With PBEsol, we obtain for Y6IrO12 [R-3] (+1.5% uniaxial strain along [0001]) (remark: doubtful) an electron effective mass of 1.85 electron masses.

With MACE-MPA-0 (machine-learned potential), we obtain for RhCu2Al4 [Cmmm] a lowest optical phonon at the zone centre (negative if imaginary) of 84.27 cm⁻¹.

Calculations on TiSeS<sub>4</sub> [P2/m, No. 10] (-2.4% isotropic strain within the (100) plane) with LDA yield an onset of strong absorption (10 per μm) of 0.915 eV, a reflectance at 589 nm of 37.44 %, a refractive index at 589 nm of 3.316, an extinction coefficient at 589 nm of 1.605, a refractive index at 193 nm of 0.851 and an extinction coefficient at 193 nm of 1.950.

With r2SCAN, we obtain for Na2AuGaF6 [C2/m] (-0.5% biaxial strain in the (100) plane) (remark: doubtful) a hole mass (harmonic mean over directions) of 4.906 m_e.

Calculations on Ba2PtIrSb2 [P-6m2] with HSE06 yield an elastic constant C33 of 80.16 GPa, an elastic constant C44 of 21.62 GPa, a Poisson's ratio (Hill average) of 0.334, a longitudinal speed of sound in a polycrystal of 3.436 km/s, a transverse speed of sound in a polycrystal of 1.715 km/s and an elastic Debye temperature of 185.6 K.

With r2SCAN, we obtain for Nb<sub>3</sub>CoNi<sub>2</sub>Si<sub>3</sub> [P3m1, No. 156] a density of 6.654 g/cm³, a mean distance to the nearest neighbour of 2.370 Å, a lattice constant a of 3.818 Å, a lattice constant c of 10.66 Å and a mean distance from the Nb site to its 10 nearest neighbours of 2.784 Å.

With rSCAN, we obtain for ditantalum nitride [P-31m, No. 162] (+0.75% isotropic strain within the (0001) plane) a density of states within about 0.2 eV of the Fermi level of 0.328 states/eV per atom.

With optB86b-vdW, we obtain for Sr<sub>2</sub>IrCu [R3m, No. 160] (remark: doubtful: it includes the strain energy of another functional's geometry) a formation energy of -0.17 eV per atom.

With rev-vdW-DF2, we obtain for Hf3SnS5Te3 [P3m1] a volume of 25.3 Å³ per atom.

Calculations on Co<sub>5</sub>Ti<sub>6</sub> [Immm, No. 71] with TM yield a density of states within about 0.4 eV of the Fermi level of 1.191 states/eV per atom.

With r2SCAN, we obtain for Ge7S2Se2Te3 [R-3m] a computed band gap of 0.23 eV.

Calculations on ordered Fr<sub>2</sub>PdSb<sub>0.25</sub>As<sub>0.75</sub> [Imm2, No. 44] with r2SCAN yield a lattice constant a of 11.62 Å, a lattice constant b of 14.32 Å, a lattice constant c of 7.668 Å, a density of 6.653 g/cm³ and a mean distance to the nearest neighbour of 3.041 Å.

With HSE06+D3, we obtain for GeCl4 [C2/c] a computed smallest direct gap of 5.888 eV.

With BLYP, we obtain for Cu<sub>3</sub>SbSe<sub>4</sub> [Pc, No. 7] (remark: doubtful: it includes the strain energy of another functional's geometry) a formation energy of -0.07 eV per atom. Experiment gives Cu3SbSe4 (I-42m) a formation enthalpy of -178.6 kJ/mol (powder, 298 K, EMF).

Calculations on La<sub>2</sub>Lu<sub>2</sub>SiGeO [I4mm, No. 107] with r2SCAN+rVV10 yield a density of states within about 0.4 eV of the Fermi level of 0.679 states/eV per atom.

With SevenNet-0 (machine-learned potential), we obtain for Fe7Au9 [I4/mmm] (remark: not the ground state; without LO-TO splitting) a highest zone-center phonon of 208 cm⁻¹.

Calculations on ordered In<sub>0.2</sub>Al<sub>0.8</sub>P<sub>0.2</sub>As<sub>0.8</sub> [R3m, No. 160] with MACE-MPA-0 (machine-learned potential) yield a bulk modulus of 76 GPa.

With r2SCAN+D3(BJ), we obtain for C<sub>5</sub>H<sub>5</sub>FIN [P2<sub>1</sub>/m, No. 11] (1.5 GPa) (remark: doubtful) a hole mass (harmonic mean over directions) of 1.654 m_e.

With WC, we obtain for Fe<sub>4</sub>PtPd [F-43m, No. 216] (parallel spin alignment) a density of states within about 0.2 eV of the Fermi level of 0.783 states/eV per atom and a largest spin moment on one atom of 2.365 μB.

With PBEsol, we obtain for Al<sub>2</sub>TaPO<sub>8</sub> [Cmmm, No. 65] (6 GPa) (remark: doubtful) an electron effective mass of 0.90 electron masses.

Calculations on HgAl<sub>2</sub>O<sub>4</sub> [P-42m, No. 111] with PBEsol yield a density of 5.590 g/cm³, a mean distance to the nearest neighbour of 1.846 Å, a lattice constant a of 4.265 Å and a mean distance from the Hg site to its 4 nearest neighbours of 2.247 Å.

With r2SCAN, we obtain for K2MgPbI6 [Fm-3m] (remark: doubtful) a hole mass (harmonic mean over directions) of 0.929 m_e.

Calculations on Hf<sub>8</sub>NiCo<sub>3</sub> [P4/mmm, No. 123] with r2SCAN yield a magnetic moment of 0.30 μB per atom.

Calculations on V<sub>5</sub>P<sub>6</sub> [Cmmm, No. 65] with PET-OMat-S (machine-learned potential) (remark: without LO-TO splitting) yield a highest zone-center phonon of 617 cm⁻¹.